Computed values

Crystal & Space group & System & Theory & Remark & net spin moment [μB per atom] & expt. \\
\hline
YCuMnGe$_{2}$ & I-4m2 & under uniaxial strain of -0.75% in the [110] direction & GGA-PBEsol & - & 0.6 & - \\
Zr2FeRh & P4/mmm & - & GAM & - & 0.3 & - \\
CaZn3V2O8 & R-3m & - & GGA-PBEsol & - & 0.1 & - \\
NiPt$_{2}$Co & P4/mmm & - & vdW-DF-cx & - & 0.9 & - \\
HfCo$_{2}$Ga & Fm-3m & - & HSE06 hybrid DFT & - & 0.7 & saturation moment per atom 0.15 μB \\
MnRh$_{2}$Al$_{3}$ & P4/mmm & +3% (110) biaxial strain & TPSS & - & 0.4 & - \\
ZrVI6 & P-31m & at 4 GPa & mBEEF & not the ground state & 0.4 & - \\
Ge$_{2}$NiF$_{6}$ & P-3 & - & rVV10+SOC & - & 0.2 & - \\
gamma′-Ni$_{3}$Al & - & +3.6% equibiaxial strain in (110), other strain components zero & HSE06 hybrid DFT & - & 0.3 & unstrained Ni3Al (Pm-3m): saturation moment per atom 0.0563 μB (magnetization measurement) \\
MnFe$_{3}$ & Pm-3m & - & r²SCAN+SOC & - & 3.0 & - \\
TaFeNiAl & I-4m2 & - & HISS & - & 0.5 & - \\
Ti$_{6}$WO$_{12}$ & R-3 & - & vdW-DF-cx & - & 0.3 & - \\
Co$_{8}$N & Fm-3m & under +4.5% shear between [001] and [110] & HSE06 hybrid DFT & doubtful: the cells may be in different spin or electronic states, so their differences needn't come from the stated change & 1.7 & - \\
Ca$_{3}$Mn$_{2}$O$_{5}$ & Immm & - & r²SCAN+rVV10 & - & 0.7 & - \\
K2TiRuF6 & Fm-3m & - & OFR2 & doubtful & 0.2 & - \\
L12 MnPt$_{3}$ & Pm-3m & -1% (111) biaxial strain & GGA-PBEsol & - & 1.0 & unstrained MnPt3 (Cu3Au type, Pm-3m): saturation moment per atom 1.01 μB (0 K, ordered state) \\